Computed values

[PW91] cubic SrTiO3 in Pm-3m: theoretical E_g = 1.91 eV; vs lab value: band gap = 3.3 eV (perovskite)
[PBE+D3] magnesium silicon nitride in R3m: theoretical E_g = 1.56 eV; vs lab value: MgSiN2 (wurtzite-type superstructure, orthorhombic, Pna21): band gap = 5.6 eV (powder, X-ray absorption and emission spectroscopy)
[GGA-PBEsol] ScNbC₂ in R3̄m, -1% biaxial strain in the (11-20) plane: theoretical E_g = 0.00 eV
[PBE0] wurtzite SiGe: theoretical E_g = 1.64 eV; vs lab value: Si0.5Ge0.5 (alloy, amorphous): optical gap = 1.43 eV (film, hydrogenated a-Si,Ge:H, about 50 at.% Ge, magnetron sputtered, Tauc plot)
[GGA-PBE] corundum-type gallium oxide, at 6 GPa: theoretical E_g = 2.74 eV; vs lab value: Ga2O3 (α, corundum, R-3c) at ambient pressure: band gap = 5.1 eV
[GGA-PBEsol] Ba₃ZrSn₂O₉ in P3̄m1: theoretical E_g = 2.36 eV
[GGA-PBEsol] InBAs₂ in P3m1, on the lattice of InBP2: theoretical E_g = 0.00 eV
[GGA-PBEsol] Hf₂Nb₂CrN₅ in I4/mmm, +2.4% biaxial strain in the (001) plane: theoretical E_g = 0.00 eV